Calculated properties

Formula & Symmetry & Case & Theory & Remark & Result & lab value \\
\hline
CuBS2 & I-42d & - & derived from AFQMC on cohesion (with the RPA's size correction) & - & correlation contribution to the cohesive energy 1.93 eV per atom & - \\
Rb6 Te14 Ti7 & #148 & - & mBJ & - & calculated band gap in mBJ 0.00 eV & - \\
calcite-type iron borate & - & element: Fe & PBEsol+U+V (U and V by linear response) & - & largest moment of an atom by PBEsol+U+V 3.99 μB & - \\
Ca4 O5 V1 & #166 & - & HSE06 hybrid DFT & - & calculated band gap 2.85 eV & - \\
RbF & Pm-3m & - & HSE06 hybrid DFT & - & calculated band gap 8.40 eV & RbF (Fm-3m): optical gap 9.5 eV (lowest absorption peak) \\
In3 O4 & #12 & - & r2SCAN meta-GGA & - & formation energy -1.63 eV per atom & - \\
α-NbO2 & I41/a & element: Li & r2SCAN meta-GGA & - & calculated band gap once filled with Li 0.00 eV & - \\
Co2 Si3 Sm2 Zr1 & #63 & - & DFT (PBEsol) & 4f moments left out & magnetic moment 0.11 μB per atom & - \\
Mg2VO3 & C2/m & - & r2SCAN+U & - & magnetic moment 0.00 μB per atom & - \\
CaMnBeP2 & P-3m1 & (01-11) surface & r2SCAN meta-GGA & - & surface energy 0.81 J/m² & - \\
NiInO3 & Pnma & - & r2SCAN+U & - & formation energy -1.40 eV per atom & - \\
HgF$_{2}$ (mercuric fluoride) & #64 & - & r2SCAN meta-GGA & - & density 8.64 g/cm³; cohesive energy 2.31 eV/atom & HgF2 (Fm-3m): cohesive energy 2.25 eV per atom (heats of formation) \\
(0001) Mn3 Ti1 V1 Zr1 surface & #164 & - & r2SCAN meta-GGA & - & surface energy 2.32 J/m² & - \\
Li1 O6 Pa1 U1 & #151 & - & r2SCAN meta-GGA & - & formation energy -3.32 eV per atom & - \\
In2 O6 Sn1 Zn1 & #146 & - & r2SCAN+rVV10 & - & density 7.11 g/cm³; energy above competing phases 32 meV/atom; cohesive energy 4.59 eV/atom & - \\
N1 O1 P1 Si1 Th3 & #160 & - & HSE06 hybrid DFT & - & calculated band gap 0.00 eV & - \\
Li8 P4 Ti1 & #105 & - & r2SCAN meta-GGA & - & calculated least direct gap 1.40 eV & - \\
Ba1 La1 O2 & #166 & - & r2SCAN meta-GGA & the magnetic order is undecided & largest atomic moment 0.32 μB; magnetisation 0.00 T; size of the spin polarisation at Fermi level 13 %; lead of parallel spins over the best other order 0.0 meV per magnetic atom & - \\
As1 Cu1 Mo1 S1 & #160 & - & r2SCAN+rVV10 & - & density 6.78 g/cm³; cohesive energy 4.47 eV/atom & - \\
(111) Cs2 F6 Rb1 Sc1 surface & #225 & - & r2SCAN meta-GGA & - & surface energy 0.32 J/m² & - \\
CdAlSbTe & R3m & - & HSE06 hybrid DFT & - & calculated least direct gap 1.78 eV & - \\
(01$\bar{1}$4) C4 Re2 Sc1 W2 surface & #164 & - & r2SCAN meta-GGA & - & work function 4.07 eV & - \\
LiCaFeN2 & P3m1 & - & r2SCAN meta-GGA & - & bulk modulus 120 GPa & - \\
Al1 Co2 Ga1 & #123 & - & r2SCAN meta-GGA & - & formation energy -0.37 eV per atom & - \\